Q: What does r2SCAN give for tetragonal BaF4O4Pd2Sr3 in P4mm?
A: The volume is 16 Å³/atom.

Task: estimate the r2SCAN result for tetragonal CaIn2Pd5 in I4/mmm.
Answer: volume 17 Å³/atom

Q: What does r²SCAN+rVV10 give for tetragonal BaBiSc in I4/mmm?
A: The volume is 34 Å³/atom.

Experiment gives Au2GaMg (P63/mmc) a volume of 17.91 Å³/atom (297 K, diffraction).
Q: What does r2SCAN give for hexagonal Au2GaMg in P63/mmc?
A: The volume is 18 Å³/atom.